{"compound": "GaAl5N6", "space_group": "P31m", "system": "uniaxial strain ∥ [0001]: -4.5%", "method": "PBEsol", "V/N [Å³ per atom]": 10}
{"compound": "Co12Fe5Y2", "space_group": "R-3m", "method": "PBE", "V/N [Å³ per atom]": 13}
{"compound": "In2Co3O2", "space_group": "R-3m", "method": "PBEsol", "V/N [Å³ per atom]": 14}
{"compound": "Ag5Co3Ru2", "space_group": "P-6m2", "method": "PBE", "V/N [Å³ per atom]": 15}
{"compound": "Ti3SrBa2O9", "space_group": "Cmmm", "system": "uniaxial strain ∥ [010]: -2.4%", "method": "PBE", "V/N [Å³ per atom]": 13}
{"compound": "Ti2SrBaO6", "space_group": "Fm-3m", "system": "uniaxial strain ∥ [110]: -0.5%", "method": "PBE", "V/N [Å³ per atom]": 13}
{"compound": "AlGa2Sb3", "space_group": "P63mc", "method": "PBEsol", "V/N [Å³ per atom]": 29}
{"compound": "Pb4C3Ge", "space_group": "P-4m2", "method": "PBE", "V/N [Å³ per atom]": 23}
{"compound": "tetragonal BaNi2As2", "space_group": "I4/mmm", "system": "+1.5% biaxial strain in the (001) plane", "method": "PBEsol", "V/N [Å³ per atom]": 20}
{"compound": "AlSc2YN4", "space_group": "Cccm", "method": "PBEsol", "V/N [Å³ per atom]": 11}
{"compound": "Zn2MgO3", "space_group": "Imm2", "system": "(001)-plane biaxial strain: -0.8%", "method": "LDA", "V/N [Å³ per atom]": 11}
{"compound": "Al2GaSb3", "space_group": "P3m1", "method": "PBEsol+D3(BJ)", "V/N [Å³ per atom]": 28}
{"compound": "V2LiO4 spinel", "system": "(001)-plane biaxial strain: -1.5%", "lab value": "unstrained V2LiO4 (Fd-3m): volume 10.00 Å³/atom (295 K, diffraction)", "method": "CHGNet 0.3.0 (machine-learned potential)", "V/N [Å³ per atom]": 11}
{"compound": "In2SeS", "space_group": "P-3m1", "system": "(0001)-plane biaxial strain: +1%", "method": "PBE+D3(BJ)", "V/N [Å³ per atom]": 28}
{"compound": "Sb2POCl", "space_group": "P4/nmm", "method": "PBEsol", "V/N [Å³ per atom]": 20}
{"compound": "AlGaInN3", "space_group": "Cc", "method": "PBEsol", "V/N [Å³ per atom]": 12}
{"compound": "WRe", "space_group": "Cmmm", "system": "+2% biaxial strain in the (100) plane", "method": "SevenNet-l3i5 (machine-learned potential)", "V/N [Å³ per atom]": 16}
{"compound": "Ag2LiNa2F5", "space_group": "Imm2", "method": "PBEsol", "V/N [Å³ per atom]": 13}
{"compound": "NaAsF4", "space_group": "R-3m", "method": "LDA", "V/N [Å³ per atom]": 12}
{"compound": "Zn3Sr2BaO6", "space_group": "C2", "method": "LDA", "V/N [Å³ per atom]": 15}
{"compound": "LaBN2", "space_group": "P-1", "system": "(010)-plane biaxial strain: -3%", "lab value": "unstrained LaBN2 (P-1): volume 12.64 Å³/atom (diffraction)", "method": "MACE-MPA-0 (machine-learned potential)", "V/N [Å³ per atom]": 13}
{"compound": "B4 MgSe", "method": "PBE", "V/N [Å³ per atom]": 27}
{"compound": "Al3NiCo", "space_group": "R3m", "method": "PBEsol", "V/N [Å³ per atom]": 13}
{"compound": "α-quartz GeO2", "space_group": "P3221", "lab value": "volume 13.54 Å³/atom (298 K, diffraction)", "method": "PBEsol", "V/N [Å³ per atom]": 14}
{"compound": "cubic SnBaO3", "space_group": "Pm-3m", "system": "(111)-plane biaxial strain: -1%", "lab value": "unstrained SnBaO3 (Pm-3m): volume 13.87 Å³/atom (diffraction)", "method": "PET-OMAD-S (machine-learned potential)", "V/N [Å³ per atom]": 14}
{"compound": "NbP", "space_group": "F-43m", "method": "PBEsol", "V/N [Å³ per atom]": 21}
{"compound": "Hf2NbNiSi4", "space_group": "Pm", "method": "PBEsol", "V/N [Å³ per atom]": 15}
{"compound": "CsCl-type CoSi", "space_group": "Pm-3m", "method": "LDA", "V/N [Å³ per atom]": 10}
{"compound": "Hf3Zr2N5", "space_group": "R-3m", "system": "-1% uniaxial strain along [1-100]", "method": "PET-OMAD-S (machine-learned potential)", "V/N [Å³ per atom]": 11}
{"compound": "RbAu4Al6", "space_group": "P-6m2", "method": "r2SCAN", "V/N [Å³ per atom]": 19}
{"compound": "2H-AlP", "method": "GFN1-xTB (tight binding)", "V/N [Å³ per atom]": 22}
{"compound": "SnGa2MnO6", "space_group": "P-6m2", "method": "PBEsol", "V/N [Å³ per atom]": 11}